Calculated properties

Crystal & Symmetry & System & Functional & Computed band gap [eV] & expt. \\
\hline
Ca2TiNbO6 & P4/mmm & - & DFT-PBE & 0.00 & - \\
SiGeN2O & P2_1, no. 4 & - & B3LYP+D3(BJ) & 5.47 & - \\
wurtzite mercury telluride & - & (10-10) surface plane, 15.9 Å film & hybrid DFT (HSE06) & 0.74 & bulk HgTe (F-43m): band gap 0.0 eV (300 K) \\
Ti3Ta3Ru4Cu2 & P-3m1, no. 164 & (10-10) surface plane, 11.4 Å film & DFT (r2SCAN) & 0.00 & - \\
Mo2SSe3 & P2/m, no. 10 & atomically thin sheet, 3 layers & DFT-PBE & 0.85 & - \\
CoAuSi2 & Pmn2_1, no. 31 & (100) surface plane, 10.5 Å film & DFT-PBEsol & 0.00 & - \\
Cd2I3Cl & - & atomically thin sheet & r2SCAN+D3(BJ) & 2.73 & - \\
TaMo & Cmmm, no. 65 & (010) surface plane, 11.5 Å film & DFT-PBEsol & 0.00 & - \\
RbBF4 (rubidium tetrafluoroborate) & Cmcm, no. 63 & - & HSE06@PBE & 9.74 & - \\
WMo6 & R-3, no. 148 & (11-20) surface plane, 17.6 Å film & DFT-PBEsol & 0.00 & - \\
Li2Sn5 & P4/mbm, no. 127 & - & DFT-PBEsol & 0.00 & - \\
LaRhSi3 & I4mm, no. 107 & - & optB88-vdW & 0.00 & band gap 0 eV (tI10 (BaNiSn3 type), a metal, no gap) \\
MgO (magnesium oxide) & - & (110) surface plane, 9.0 Å film & r2SCAN+rVV10 & 2.51 & bulk MgO (rock-salt, Fm-3m): band gap 7.8 eV (approximate) \\
GaAlSbAs & R3m, no. 160 & - & DFT-PBE & 0.25 & - \\
TiZr & - & (100) slab, about 8 Å thick ({11-20} on the underlying hexagonal axes) & WC & 0.00 & - \\
zinc-blende mercury sulfide & - & - & PBEsol0 & 0.62 & HgS (F-43m): optical gap 0.54 eV (film, absorption edge from transmission and reflection) \\
MoSeTe & P63mc & sheet, 1 layer & DFT (LDA) & 1.43 & - \\
stishovite (silica) & P4_2/mnm, no. 136 & (100) surface plane, 8.4 Å film & DFT-PBEsol & 4.64 & bulk SiO2 (P42/mnm): optical gap 8.75 eV (single crystal, 290 K, optical absorption threshold) \\
BN (boron nitride) & Fmm2, no. 42 & atomically thin sheet, 2 layers & GLLB-SC & 6.99 & BN (hexagonal, P63/mmc): band gap 5.9 eV (monolayer, 298 K, approximate value) \\
Bi2Te3 (bismuth telluride) & R-3m, no. 166 & - & PBEsol0 & 1.07 & band gap 0.13 eV (rhombohedral tetradymite, earlier experiments) \\
Bi4Sb4S6Te5Se & Pm, no. 6 & - & rev-vdW-DF2 & 0.46 & - \\
LiI (lithium iodide) & Fm-3m, no. 225 & (110) surface plane, 10.6 Å film & HSE06@PBE & 4.47 & bulk LiI (Fm-3m): band gap 6.0 eV \\
tetragonal rutile tin dioxide & - & (100) surface plane, 4.8 Å film & HSE06@PBE & 3.26 & bulk SnO2 (rutile, P42/mnm): band gap 3.5 eV \\
CoCu & P-3m1, no. 164 & (10-10) surface plane, 8.6 Å film & DFT (LDA) & 0.00 & - \\